Cs2AgNbTe4 (cesium silver niobium telluride) in Fddd, temperature: 300 | r2SCAN+rVV10 | largest principal value of the r2SCAN BTE lattice thermal conductivity tensor at room temperature: 0.78 W m-1 K-1 | isotopically pure average lattice thermal conductivity at room temperature (r2SCAN, BTE): 0.48 W m-1 K-1 | Γ_4ph/Γ_total of heat-carrying phonons at room temperature (r2SCAN, BTE): 14.7 % | κ-weighted median phonon MFP (r2SCAN, BTE, 300 K): 13.8 nm | r2SCAN phonon thermal conductivity in the a direction at room temperature from Boltzmann transport theory: 0.78 W m-1 K-1 | κ_L along b at room temperature (r2SCAN, phonon BTE): 0.40 W m-1 K-1
boron monosulfide in C2/m | r2SCAN+rVV10 | largest principal value of the r2SCAN BTE lattice thermal conductivity tensor at room temperature: 204.04 W m-1 K-1
Si3C2S2 in P-4m2, temperature: 300 | r2SCAN+D4 | largest principal value of the r2SCAN BTE lattice thermal conductivity tensor at room temperature: 163.57 W m-1 K-1 | isotopically pure average lattice thermal conductivity at room temperature (r2SCAN, BTE): 120.24 W m-1 K-1 | Γ_4ph/Γ_total of heat-carrying phonons at room temperature (r2SCAN, BTE): 3.9 % | κ-weighted median phonon MFP (r2SCAN, BTE, 300 K): 212.7 nm | r2SCAN phonon thermal conductivity in the a direction at room temperature from Boltzmann transport theory: 163.57 W m-1 K-1 | κ_L along b at room temperature (r2SCAN, phonon BTE): 163.57 W m-1 K-1
rutile GeO2 in P42/mnm, temperature: 300, grain: 20 | r²SCAN | largest principal value of the r2SCAN BTE lattice thermal conductivity tensor at room temperature: 62.23 W m-1 K-1 | isotopically pure average lattice thermal conductivity at room temperature (r2SCAN, BTE): 49.32 W m-1 K-1 | Γ_4ph/Γ_total of heat-carrying phonons at room temperature (r2SCAN, BTE): 2.5 % | κ-weighted median phonon MFP (r2SCAN, BTE, 300 K): 61.9 nm | r2SCAN phonon thermal conductivity in the a direction at room temperature from Boltzmann transport theory: 38.99 W m-1 K-1 | κ_L along b at room temperature (r2SCAN, phonon BTE): 38.99 W m-1 K-1 [expt.: GeO2 (P42/mnm): thermal conductivity 52.9 W/(m K) (film, 1100 nm, along c, 300 K, time-domain thermoreflectance)]
Ba3BiN in R-3m, temperature: 300 | r2SCAN+rVV10 | largest principal value of the r2SCAN BTE lattice thermal conductivity tensor at room temperature: 0.85 W m-1 K-1 | isotopically pure average lattice thermal conductivity at room temperature (r2SCAN, BTE): 0.57 W m-1 K-1 | Γ_4ph/Γ_total of heat-carrying phonons at room temperature (r2SCAN, BTE): 22.8 % | κ-weighted median phonon MFP (r2SCAN, BTE, 300 K): 1.9 nm | r2SCAN phonon thermal conductivity in the a direction at room temperature from Boltzmann transport theory: 0.44 W m-1 K-1 | κ_L along b at room temperature (r2SCAN, phonon BTE): 0.44 W m-1 K-1
Mo2CrB6P12 in P-62m, temperature: 300 | r²SCAN | largest principal value of the r2SCAN BTE lattice thermal conductivity tensor at room temperature: 84.83 W m-1 K-1 | isotopically pure average lattice thermal conductivity at room temperature (r2SCAN, BTE): 82.72 W m-1 K-1 | Γ_4ph/Γ_total of heat-carrying phonons at room temperature (r2SCAN, BTE): 2.4 % | κ-weighted median phonon MFP (r2SCAN, BTE, 300 K): 196.1 nm | r2SCAN phonon thermal conductivity in the a direction at room temperature from Boltzmann transport theory: 84.83 W m-1 K-1 | κ_L along b at room temperature (r2SCAN, phonon BTE): 84.83 W m-1 K-1
GaAl4As5 (gallium aluminum arsenide) in R3m, temperature: 300 | r2SCAN+rVV10 | largest principal value of the r2SCAN BTE lattice thermal conductivity tensor at room temperature: 53.34 W m-1 K-1 | isotopically pure average lattice thermal conductivity at room temperature (r2SCAN, BTE): 45.70 W m-1 K-1 | Γ_4ph/Γ_total of heat-carrying phonons at room temperature (r2SCAN, BTE): 12.6 % | κ-weighted median phonon MFP (r2SCAN, BTE, 300 K): 204.9 nm | r2SCAN phonon thermal conductivity in the a direction at room temperature from Boltzmann transport theory: 53.34 W m-1 K-1 | κ_L along b at room temperature (r2SCAN, phonon BTE): 53.34 W m-1 K-1
Cs3SrSiS4I in P2_1/c, temperature: 300 | r²SCAN | largest principal value of the r2SCAN BTE lattice thermal conductivity tensor at room temperature: 0.31 W m-1 K-1 | isotopically pure average lattice thermal conductivity at room temperature (r2SCAN, BTE): 0.26 W m-1 K-1 | Γ_4ph/Γ_total of heat-carrying phonons at room temperature (r2SCAN, BTE): 18.5 % | κ-weighted median phonon MFP (r2SCAN, BTE, 300 K): 5.6 nm | r2SCAN phonon thermal conductivity in the a direction at room temperature from Boltzmann transport theory: 0.19 W m-1 K-1 | κ_L along b at room temperature (r2SCAN, phonon BTE): 0.28 W m-1 K-1
ZnBiSb (zinc bismuth antimonide) in P4_12_12, temperature: 300 | r²SCAN | largest principal value of the r2SCAN BTE lattice thermal conductivity tensor at room temperature: 4.05 W m-1 K-1 | isotopically pure average lattice thermal conductivity at room temperature (r2SCAN, BTE): 3.76 W m-1 K-1 | Γ_4ph/Γ_total of heat-carrying phonons at room temperature (r2SCAN, BTE): 10.7 % | κ-weighted median phonon MFP (r2SCAN, BTE, 300 K): 221.3 nm | r2SCAN phonon thermal conductivity in the a direction at room temperature from Boltzmann transport theory: 4.05 W m-1 K-1 | κ_L along b at room temperature (r2SCAN, phonon BTE): 4.05 W m-1 K-1
Na2PbCd3O6 (sodium lead cadmium oxide) in P3_112, temperature: 300 | r²SCAN | largest principal value of the r2SCAN BTE lattice thermal conductivity tensor at room temperature: 3.17 W m-1 K-1 | isotopically pure average lattice thermal conductivity at room temperature (r2SCAN, BTE): 2.83 W m-1 K-1 | Γ_4ph/Γ_total of heat-carrying phonons at room temperature (r2SCAN, BTE): 11.1 % | κ-weighted median phonon MFP (r2SCAN, BTE, 300 K): 34.6 nm | r2SCAN phonon thermal conductivity in the a direction at room temperature from Boltzmann transport theory: 3.17 W m-1 K-1 | κ_L along b at room temperature (r2SCAN, phonon BTE): 3.17 W m-1 K-1
aluminium monosulfide in P2/m, temperature: 300 | r²SCAN | largest principal value of the r2SCAN BTE lattice thermal conductivity tensor at room temperature: 21.01 W m-1 K-1 | isotopically pure average lattice thermal conductivity at room temperature (r2SCAN, BTE): 10.81 W m-1 K-1 | Γ_4ph/Γ_total of heat-carrying phonons at room temperature (r2SCAN, BTE): 7.9 % | κ-weighted median phonon MFP (r2SCAN, BTE, 300 K): 56.9 nm | r2SCAN phonon thermal conductivity in the a direction at room temperature from Boltzmann transport theory: 8.60 W m-1 K-1 | κ_L along b at room temperature (r2SCAN, phonon BTE): 21.01 W m-1 K-1
Hf2Ti3GeO12 in Cmm2 | r²SCAN | largest principal value of the r2SCAN BTE lattice thermal conductivity tensor at room temperature: 3.81 W m-1 K-1
Ag2CdGeTe4 in Pc | r²SCAN | largest principal value of the r2SCAN BTE lattice thermal conductivity tensor at room temperature: 0.95 W m-1 K-1
CuScTe2 (copper scandium telluride) in P3m1, temperature: 300 | r²SCAN | largest principal value of the r2SCAN BTE lattice thermal conductivity tensor at room temperature: 3.97 W m-1 K-1 | isotopically pure average lattice thermal conductivity at room temperature (r2SCAN, BTE): 3.70 W m-1 K-1 | Γ_4ph/Γ_total of heat-carrying phonons at room temperature (r2SCAN, BTE): 14.6 % | κ-weighted median phonon MFP (r2SCAN, BTE, 300 K): 49.3 nm | r2SCAN phonon thermal conductivity in the a direction at room temperature from Boltzmann transport theory: 3.97 W m-1 K-1 | κ_L along b at room temperature (r2SCAN, phonon BTE): 3.97 W m-1 K-1
Zn4SnP4 (zinc tin phosphide) in P-4m2, temperature: 300 | r²SCAN | largest principal value of the r2SCAN BTE lattice thermal conductivity tensor at room temperature: 4.47 W m-1 K-1 | isotopically pure average lattice thermal conductivity at room temperature (r2SCAN, BTE): 4.28 W m-1 K-1 | Γ_4ph/Γ_total of heat-carrying phonons at room temperature (r2SCAN, BTE): 10.5 % | κ-weighted median phonon MFP (r2SCAN, BTE, 300 K): 78.6 nm | r2SCAN phonon thermal conductivity in the a direction at room temperature from Boltzmann transport theory: 4.47 W m-1 K-1 | κ_L along b at room temperature (r2SCAN, phonon BTE): 4.47 W m-1 K-1
Rb4Si5O12 in P4_2/n, temperature: 300 | r²SCAN | largest principal value of the r2SCAN BTE lattice thermal conductivity tensor at room temperature: 2.74 W m-1 K-1 | isotopically pure average lattice thermal conductivity at room temperature (r2SCAN, BTE): 1.75 W m-1 K-1 | Γ_4ph/Γ_total of heat-carrying phonons at room temperature (r2SCAN, BTE): 10.0 % | κ-weighted median phonon MFP (r2SCAN, BTE, 300 K): 14.0 nm | r2SCAN phonon thermal conductivity in the a direction at room temperature from Boltzmann transport theory: 1.23 W m-1 K-1 | κ_L along b at room temperature (r2SCAN, phonon BTE): 1.23 W m-1 K-1